Simulation summary

Crystal  Space group  Case  Method  Remark  Result  measured
body-centered cubic elemental magnesium  -  -  PET-OMat-S (machine-learned potential)  -  volume per atom 22.6 Å³/atom  Mg (P63/mmc): volume = 23.79 Å³/atom (diffraction)
rhombohedral GaBPAs  No. 160  -  PET-MAD-S 1.6 (machine-learned potential)  -  second-order elastic constant C44 68.11 GPa; Poisson's ratio from the Hill-averaged bulk and shear moduli 0.209; HV (empirical estimate) 11.29 GPa; speed of sound (longitudinal, polycrystalline) 6.650 km/s; vt (polycrystal) 4.032 km/s; θD^el 517.7 K  -
monoclinic Cd₂Mg₂TeSe₃  No. 6  -  revM06  doubtful: it includes the strain energy of another functional's geometry  total-energy difference E − E(ordered C2) 2.122 meV/atom  -
tetragonal In₈RhLa₂  No. 123  -  r²SCAN+rVV10  doubtful: it includes the strain energy of another functional's geometry  enthalpy of formation -0.59 eV atom⁻¹  -
rhombohedral AuLiKAs  No. 160  -  LDA  -  density of states within about 0.2 eV of the Fermi energy 0.066 states/eV per atom  -
monoclinic C₁₆H₂₄Cl₄CuN₂  No. 5  -  optB86b-vdW+U  -  maximum local spin moment 0.552 μ_B  -
HfTiCl6  Fm-3m  -  LDA  -  magnetization M 0.24 μB/atom  -
Ruddlesden-Popper distrontium titanate  No. 139  +1.5% uniaxial deformation along [110]  HSE03  -  calculated min. direct gap 3.337 eV  -
trigonal Al₃In₃P₄As₂  No. 156  -  SCAN  doubtful: it includes the strain energy of another functional's geometry  enthalpy of formation -0.49 eV atom⁻¹  -
monoclinic C₅H₅ClIN  No. 11  -  PET-MAD-S 1.6+D3(BJ) (machine-learned potential)  -  enthalpy of formation -0.14 eV atom⁻¹  -
monoclinic TaHf₃S₂Te₅Se  No. 6  (010) in-plane biaxial strain of +3%  rVV10  -  density of states within about 0.4 eV of the Fermi energy 0.412 states/eV per atom; elastic strain energy 9.743 meV/atom; average in-plane stress (tensile positive) 1.742 GPa  -
Pd2AuCuSn4  P-3m1  -  PET-OMat-S (machine-learned potential)  -  enthalpy of formation -0.31 eV atom⁻¹  -
tetragonal Mn₃P  No. 82  -1.6% uniaxial deformation along [001]  r2SCAN  doubtful  volume per atom 12.8 Å³/atom  unstrained Mn3P (I-4): volume = 12.13 Å³/atom (diffraction)
trigonal WTeO₆  No. 147  -  LDA  doubtful: it includes the strain energy of another functional's geometry  total-energy difference E − E(ordered R-3) -5.433 meV/atom  -
monoclinic AlNiCl₆  No. 12  (100) in-plane biaxial strain of +4.5%  rev-vdW-DF2  -  volume per atom 22.8 Å³/atom  -
La2Y2In2O  I4/mmm  -  PBEsol  -  bulk modulus B 65 GPa  -
NaBaVF6  P312  +1% biaxial strain in the (0001) plane  HSE06  -  length of lattice vector a 5.695 Å; c 5.354 Å; theoretical density 3.592 g/cm3; mean nearest-neighbor separation 2.065 Å; minimum first-shell distance around F 1.952 Å; longest F–neighbour distance in the first coordination sphere 1.952 Å  -
BaNiPdP4  I-4m2  -  HSEsol  -  calculated bandgap 0.00 eV  -
Ba3SrGe2O8  Amm2  +4.5% shear strain between [100] and [010]  HSE06  -  calculated bandgap 4.27 eV  -
orthorhombic Pd₃Ta  No. 59  -  r²SCAN+rVV10  -  density of states within about 0.2 eV of the Fermi energy 0.493 states/eV per atom  -
trigonal PtTi₂S₆  No. 164  using the Hf₂PtS₆ cell parameters  r²SCAN+D3(BJ)  -  Poisson's ratio from the Hill-averaged bulk and shear moduli 0.150  -
rhombohedral CrTa₃Zr₂  No. 166  +1.2% uniaxial deformation along [1-100]  PET-OMAD-S (machine-learned potential)  -  volume per atom 18.4 Å³/atom  -
orthorhombic Zn₃Au  No. 25  -  PBEsol  -  theoretical density 11.08 g/cm3; mean nearest-neighbor separation 2.685 Å; length of lattice vector a 2.864 Å; b 4.330 Å; c 4.750 Å; mean bond length between the Zn site and its 12 nearest neighbours 2.751 Å  -
CaPbTe2  P4/mmm  -  TPSS  -  average electron effective mass 0.14 m₀  -
tetragonal Al₂Cu₄Ru  No. 107  -  PBEsol  -  enthalpy of formation 0.09 eV atom⁻¹  -
orthorhombic Al₂Cu₂IrPt  No. 42  -  r²SCAN+SOC  -  enthalpy of formation -0.15 eV atom⁻¹  -
KBa2BiO5  Immm  -1% biaxial strain in the (010) plane  LAK  -  elastic strain energy 2.512 meV/atom; average in-plane stress (tensile positive) -1.700 GPa  -
cubic LiCs₂NF₆  No. 225  -  WC  -  average electron effective mass 1.81 m₀  -
MgCd3SeTe3  R3m  -  PBEsol  -  second-order elastic constant C13 28.14 GPa; second-order elastic constant C33 67.16 GPa; second-order elastic constant C44 12.26 GPa; Poisson's ratio from the Hill-averaged bulk and shear moduli 0.347; speed of sound (longitudinal, polycrystalline) 3.388 km/s; vt (polycrystal) 1.638 km/s  -
Ba2Si3O8  P21  +1.5% biaxial strain in the (001) plane  HSE06  -  calculated bandgap 6.22 eV  -
trigonal In₄Ni₃Pt₂  No. 156  -  MACE-MPA-0 (machine-learned potential)  -  second-order elastic constant C44 36.84 GPa; Poisson's ratio from the Hill-averaged bulk and shear moduli 0.353; speed of sound (longitudinal, polycrystalline) 3.705 km/s; vt (polycrystal) 1.766 km/s; θD^el 224.6 K  -
LaScOTe2  P4/nmm  -  MACE-MPA-0 (machine-learned potential)  without LO-TO splitting  highest optical phonon frequency at Γ 442 cm⁻¹  -